{"formula": "CoNi3B2", "sg": "Fmm2, #42", "xc": "DFT-PBE", "cell volume per atom [Å^3/atom]": 8.7}
{"formula": "Cu8ZnCdO10", "sg": "R-3m", "xc": "DFT-PBE", "cell volume per atom [Å^3/atom]": 10.0}
{"formula": "Li8Te3O", "sg": "Pm-3m, #221", "xc": "MACE-MPA-0 (machine-learned potential)", "cell volume per atom [Å^3/atom]": 19.1}
{"formula": "cubic GaP", "xc": "PBE+D3(BJ)", "cell volume per atom [Å^3/atom]": 20.5, "observed": "volume = 20.24 Å³/atom (diffraction)"}
{"formula": "tetragonal CsAuCl3 perovskite", "case": "+1.6% [001] uniaxial strain", "xc": "DFT-PBE", "cell volume per atom [Å^3/atom]": 33.3, "observed": "unstrained CsAuCl3 (I4/mmm): volume = 30.49 Å³/atom (diffraction)"}
{"formula": "Sc2InN3", "sg": "P-3m1, #164", "case": "(0001) in-plane biaxial strain of +1.2%", "xc": "PET-MAD-S 1.6 (machine-learned potential)", "cell volume per atom [Å^3/atom]": 11.9}
{"formula": "PtPdNi2Ge4", "sg": "Pm, #6", "xc": "DFT-PBE", "cell volume per atom [Å^3/atom]": 15.4}
{"formula": "beta-Ti", "xc": "PBE+D3(BJ)-ATM+SOC", "cell volume per atom [Å^3/atom]": 16.4, "observed": "volume = 17.68 Å³/atom (298 K, diffraction)"}
{"formula": "Ti2TaMoSi4", "sg": "Pmm2", "xc": "PET-OMat-S (machine-learned potential)", "cell volume per atom [Å^3/atom]": 15.1}
{"formula": "Y2Sc5AlN8", "sg": "C222", "xc": "SCAN", "cell volume per atom [Å^3/atom]": 11.9}
{"formula": "WSn3S8", "sg": "R-3m, #166", "case": "(0001) in-plane biaxial strain of -1.6%", "xc": "PET-OMAD-S (machine-learned potential)", "cell volume per atom [Å^3/atom]": 22.5}
{"formula": "CaCuOS", "sg": "Pmmm, #47", "case": "at p = 1.5 GPa", "xc": "DFT-PBE", "cell volume per atom [Å^3/atom]": 16.4}
{"formula": "Ti2CrCN2", "sg": "P-3m1, #164", "case": "(11-20) in-plane biaxial strain of -0.75%", "xc": "DFT-PBEsol", "cell volume per atom [Å^3/atom]": 9.1}
{"formula": "In2AlSb2As", "sg": "Imm2, #44", "xc": "DFT-r2SCAN", "cell volume per atom [Å^3/atom]": 30.7}
{"formula": "In2B4N3P3", "sg": "Amm2, #38", "xc": "PET-OMAD-S+D3(BJ) (machine-learned potential)", "cell volume per atom [Å^3/atom]": 14.2}
{"formula": "Hf2NbN3", "sg": "I4/mmm", "case": "-2.4% uniaxial strain along [001]", "xc": "MACE-MPA-0 (machine-learned potential)", "cell volume per atom [Å^3/atom]": 11.4}
{"formula": "SnHgSe2", "sg": "P-6m2, #187", "xc": "r²SCAN+rVV10", "cell volume per atom [Å^3/atom]": 34.8}
{"formula": "EuCdZnP2", "sg": "P3m1", "case": "+1.5% biaxial strain in the (11-20) plane", "xc": "DFT-PBEsol", "cell volume per atom [Å^3/atom]": 20.9}
{"formula": "Cd2AsI", "sg": "R3m, #160", "case": "at p = 2 GPa", "xc": "DFT-PBE", "cell volume per atom [Å^3/atom]": 32.6}
{"formula": "ordered Sn0.5625Si0.4375", "sg": "Cm, #8", "case": "(001) in-plane biaxial strain of +1.2%", "xc": "DFT-r2SCAN", "cell volume per atom [Å^3/atom]": 28.5}
{"formula": "SrPbF4", "sg": "P4/nmm, #129", "xc": "r²SCAN+D3(BJ)", "cell volume per atom [Å^3/atom]": 15.9}
{"formula": "Sn4S5Se2Te", "sg": "Cm, #8", "xc": "DFT-r2SCAN", "cell volume per atom [Å^3/atom]": 26.0}
{"formula": "In2GaAlO6", "sg": "R3, #146", "xc": "DFT (LDA)", "cell volume per atom [Å^3/atom]": 10.6}
{"formula": "MoRuNi2", "sg": "Pmmm", "xc": "MACE-MPA-0 (machine-learned potential)", "cell volume per atom [Å^3/atom]": 12.9}
{"formula": "Fe2CoNi", "sg": "P4/mmm, #123", "case": "+1% [001] uniaxial strain", "xc": "EAM (force field)", "remark": "doubtful: it relaxed to a cell whose proportions differ from the given one's by over 8%", "cell volume per atom [Å^3/atom]": 11.5}
{"formula": "Sb2SSeI2", "sg": "Pmn21, #31", "case": "+1.2% [010] uniaxial strain", "xc": "PBE+D3(BJ)", "cell volume per atom [Å^3/atom]": 30.0}
{"formula": "Co3Pt2Pd", "sg": "P4/mmm, #123", "case": "-0.8% [110] uniaxial strain", "xc": "DFT-PBEsol", "cell volume per atom [Å^3/atom]": 12.8}
{"formula": "Co2VSi", "sg": "Fm-3m, #225", "xc": "DFT-PBE", "remark": "doubtful", "cell volume per atom [Å^3/atom]": 11.5}
{"formula": "MgZn2O3", "sg": "P3m1, #156", "case": "(0001) in-plane biaxial strain of -0.75%", "xc": "PET-MAD-S 1.6 (machine-learned potential)", "cell volume per atom [Å^3/atom]": 11.7}
{"formula": "cubic PbTiO3", "sg": "Pm-3m, #221", "xc": "DFT-PBE", "cell volume per atom [Å^3/atom]": 12.6, "observed": "PbTiO3 (P4mm): volume = 12.67 Å³/atom (158 K, diffraction)"}
{"formula": "MnCO3", "sg": "R-3c, #167", "case": "at p = 5 GPa", "xc": "DFT-PBEsol", "cell volume per atom [Å^3/atom]": 9.7, "observed": "MnCO3 (R-3c) at ambient pressure: volume = 10.29 Å³/atom (295 K, diffraction)"}
{"formula": "CuGaO2", "sg": "P3m1, #156", "case": "at p = 4 GPa", "xc": "SevenNet-l3i5 (machine-learned potential)", "cell volume per atom [Å^3/atom]": 11.9, "observed": "CuGaO2 (R-3m) at ambient pressure: volume = 11.32 Å³/atom (diffraction)"}